We ran DFT (PBEsol) on GaAlN2 [P3m1] (-3% biaxial strain in the (0001) plane) and found that its lattice constant a is 3.053 Å, its lattice constant c is 15.52 Å, its density is 4.961 g/cm³, its mean distance to the nearest neighbour is 1.883 Å, its shortest distance from N to its first shell of neighbours is 1.870 Å and its longest distance from N to its first shell of neighbours is 1.948 Å.
When Sn3GeO8 [C2/m] (+3% biaxial strain in the (010) plane) is calculated with DFT (PBEsol), the volume is 12.0 Å³ per atom.
When Al3As2Sb [I-4m2] (+1% biaxial strain in the (001) plane) is calculated with DFT (PBE), the calculated smallest direct gap is 1.068 eV.
We ran GLLB-SC on In5AlAs6 [P-4m2] (at 6 GPa) and found that its calculated band gap is 0.96 eV.
We ran WC on ZrSiC2 [R3m] (+1.5% uniaxial strain along [0001]) and found that its energy relative to the unstrained cell is 2.696 meV/atom and its uniaxial stress, positive in tension is 4.590 GPa.
We ran DFT (PBEsol) on NiCu3 [R-3m] and found that its lattice constant a is 2.495 Å, its lattice constant c is 24.58 Å, its density is 9.373 g/cm³, its mean distance to the nearest neighbour is 2.485 Å, its shortest distance from Ni to its first shell of neighbours is 2.481 Å and its longest distance from Ni to its first shell of neighbours is 2.495 Å.
When tetragonal tungsten trioxide [P4/nmm] (-2% biaxial strain in the (001) plane) is calculated with DFT (PBEsol) (remark: without LO-TO splitting), the highest zone-center phonon is 1103 cm⁻¹.
When Sb2Se3 [C2/m] is calculated with DFT-LDA, the formation energy is -0.19 eV per atom. As measured, Sb2Se3 (Pnma) has a formation enthalpy of -128 kJ/mol (at 298.15 K, by direct synthesis calorimetry).
When TiNbN2 [P-6m2] is calculated with PET-OMAD-S (machine-learned potential), the lowest optical phonon at the zone centre (negative if imaginary) is 197.3 cm⁻¹.
We ran DFT (PBE) on TiSi2O6 [C222] and found that its lattice constant a is 5.200 Å, its lattice constant b is 9.513 Å, its lattice constant c is 5.874 Å, its density is 2.286 g/cm³, its mean distance to the nearest neighbour is 1.658 Å and its shortest distance from Si to its first shell of neighbours is 1.634 Å.
When bcc gold is calculated with DFT (PBE), the density is 17.88 g/cm³, the mean distance to the nearest neighbour is 2.875 Å, the lattice constant a is 3.320 Å and the mean distance from the Au site to its 8 nearest neighbours is 2.875 Å. As measured, Au (Fm-3m) has a density of 19.3 g/cm³ (pure).
When VCo3N [Pm-3m] is calculated with DFT (PBE), the lattice constant a is 3.750 Å, the density is 7.611 g/cm³, the mean distance to the nearest neighbour is 2.030 Å, the shortest distance from N to its first shell of neighbours is 1.875 Å and the longest distance from N to its first shell of neighbours is 1.875 Å.
We ran PW91 on CuAlF4 [Cmmm] (remark: doubtful: it includes the strain energy of another functional's geometry) and found that its formation energy is -2.61 eV per atom.
When K2NiF4-type dicalcium silicate [I4/mmm] is calculated with DFT (PBEsol), the calculated smallest direct gap is 5.076 eV.
When Ga5BP6 [Cm] is calculated with GFN1-xTB (tight binding), the bulk modulus is 77 GPa.
We ran DFT (PBE) on MgZn3S4 [R-3m] and found that its calculated band gap is 0.32 eV. In the lab, Zn0.75Mg0.25S (alloy, P63mc) shows a band gap of 3.95 eV (film, 300 K, optical transmission).
When Fe2As (diiron arsenide) [P4/nmm] (spins ferromagnetic) is calculated with DFT (PBEsol), the lattice constant a is 3.573 Å, the lattice constant c is 5.773 Å, the density is 8.407 g/cm³ and the mean distance to the nearest neighbour is 2.362 Å. Measurements on Fe2As (Cu2Sb type, P4/nmm) find a = 3.627, c = 5.973 Å.
We ran WC on Ga3Al2N3Bi2 [R3m] (remark: doubtful) and found that its density of states within about 0.2 eV of the Fermi level is 0.156 states/eV per atom.
We ran SevenNet-0 (machine-learned potential) on Zr3NbC4 [R-3m] (+1.2% uniaxial strain along [1-100]) and found that its volume is 12.8 Å³ per atom.
We ran DFT (PBEsol) on CdCaF4 [Cmmm] and found that its bulk modulus is 77 GPa.
We ran PBE+D3(BJ) on Ga2CS [P3m1] and found that its volume is 16.2 Å³ per atom.
When Ba3SrTe4 [Pm-3m] is calculated with DFT (PBEsol), the lattice constant a is 6.869 Å, the density is 5.175 g/cm³, the mean distance to the nearest neighbour is 3.434 Å, the shortest distance from Ba to its first shell of neighbours is 3.434 Å and the longest distance from Ba to its first shell of neighbours is 3.434 Å.
We ran DFT (PBE) on MgCdSe2 [P3m1] and found that its lowest optical phonon at the zone centre (negative if imaginary) is 43.54 cm⁻¹.
We ran r2SCAN meta-GGA on BaGaGeH [P3m1] (+1.5% biaxial strain in the (11-20) plane) and found that its volume is 21.9 Å³ per atom.
When W3MoO12 [P4] (-3.6% biaxial strain in the (100) plane) is calculated with DFT (PBEsol), the energy relative to the unstrained cell is 26.29 meV/atom and the mean in-plane stress, positive in tension is -9.460 GPa.
We ran DFT (PBEsol) on cubic strontium titanate [Pm-3m] (-1.5% uniaxial strain along [111]) and found that its volume is 11.8 Å³ per atom. As measured, unstrained SrTiO3 (Pm-3m) has a volume of 11.91 Å³/atom (diffraction).
When In3AlN4 [Pm] (+1.5% biaxial strain in the (001) plane) is calculated with PBEsol+D3(BJ), the hole mass (harmonic mean over directions) is 0.189 m_e.
When MnSi [F-43m] is calculated with PBE+D2, the density of states within about 0.2 eV of the Fermi level is 0.617 states/eV per atom, the mean Fermi velocity is 4.828 10⁵ m/s, the spin polarisation near the Fermi level is -13.48 % and the largest spin moment on one atom is 2.728 μB. In the lab, MnSi (B20, P213) shows an ordered moment of 0.4 μB (for Mn, approximate, low-temperature helical phase).
We ran SevenNet-0 (machine-learned potential) on PdPtSeTe [Pmm2] and found that its lowest optical phonon at the zone centre (negative if imaginary) is 53.41 cm⁻¹.
When WMoS4 [P-6m2] is calculated with rev-vdW-DF2, the density is 6.304 g/cm³, the mean distance to the nearest neighbour is 2.413 Å, the lattice constant a is 3.169 Å, the lattice constant c is 12.36 Å and the mean distance from the S site to its 3 nearest neighbours is 2.413 Å.
We ran DFT-LDA on GeSi7 [R3m] (-2% biaxial strain in the (0001) plane) (remark: doubtful: the gap is so narrow that the bands may be inverted) and found that its electron effective mass is 0.27 electron masses.
When Li4CoZnIn2 [R3m] is calculated with WC, the density of states within about 0.2 eV of the Fermi level is 0.454 states/eV per atom.